{"formula": "TaYLi₄O₆", "sg": "C2, No. 5", "xc": "SevenNet-0 (machine-learned potential)", "remark": "without LO-TO splitting", "maximum zone-center phonon frequency (no LO-TO splitting) [cm⁻¹]": 723}
{"formula": "Ir₆YCeB₄", "sg": "P6/mmm, No. 191", "xc": "MACE-MPA-0 (machine-learned potential)", "remark": "without LO-TO splitting", "maximum zone-center phonon frequency (no LO-TO splitting) [cm⁻¹]": 740}
{"formula": "AlCuNb₂", "sg": "Pmmm, No. 47", "case": "(001) plane strained biaxially by -1%", "xc": "DFT (r2SCAN)", "remark": "without LO-TO splitting", "maximum zone-center phonon frequency (no LO-TO splitting) [cm⁻¹]": 357}
{"formula": "LiBiF4", "sg": "R-3m", "xc": "PET-MAD-S 1.6+D3(BJ) (machine-learned potential)", "remark": "without LO-TO splitting", "maximum zone-center phonon frequency (no LO-TO splitting) [cm⁻¹]": 465}
{"formula": "ZnO", "sg": "P42/mmc", "experiment": "ZnO (P63mc): highest zone-centre phonon = 552 cm⁻¹ (the silent B1 mode, at 10 K, by inelastic neutron scattering, on a single crystal)", "xc": "rigid-ion Morse (force field)", "remark": "without LO-TO splitting", "maximum zone-center phonon frequency (no LO-TO splitting) [cm⁻¹]": 793}
{"formula": "ordered ZnSe₀.₅Te₀.₅", "sg": "R3m, No. 160", "xc": "DFT-PBEsol", "remark": "without LO-TO splitting", "maximum zone-center phonon frequency (no LO-TO splitting) [cm⁻¹]": 212}
{"formula": "ordered ZnTe₀.₂₅Se₀.₇₅", "sg": "P-43m, No. 215", "case": "under an applied pressure of 2 GPa", "xc": "DFT-PBE", "remark": "without LO-TO splitting", "maximum zone-center phonon frequency (no LO-TO splitting) [cm⁻¹]": 205}
{"formula": "ordered Ga₀.₂₅Al₀.₇₅N", "sg": "P3m1, No. 156", "xc": "DFT-PBEsol", "remark": "without LO-TO splitting", "maximum zone-center phonon frequency (no LO-TO splitting) [cm⁻¹]": 806}
{"formula": "cubic rubidium sulphide", "xc": "DFT-PBEsol", "remark": "without LO-TO splitting", "maximum zone-center phonon frequency (no LO-TO splitting) [cm⁻¹]": 159}
{"formula": "ordered V₃Al₀.₅In₀.₅", "sg": "Pm-3, No. 200", "xc": "SevenNet-l3i5 (machine-learned potential)", "remark": "without LO-TO splitting", "maximum zone-center phonon frequency (no LO-TO splitting) [cm⁻¹]": 333}
{"formula": "CaMg2Bi2", "sg": "P-3m1", "case": "+1.5% uniaxial strain along [0001]", "xc": "PET-MAD-S 1.6 (machine-learned potential)", "remark": "without LO-TO splitting", "maximum zone-center phonon frequency (no LO-TO splitting) [cm⁻¹]": 227}
{"formula": "HgZnSeTe", "sg": "R3m", "case": "+2.4% biaxial strain in the (0001) plane, other dimensions held", "xc": "DFT-PBE", "remark": "without LO-TO splitting", "maximum zone-center phonon frequency (no LO-TO splitting) [cm⁻¹]": 184}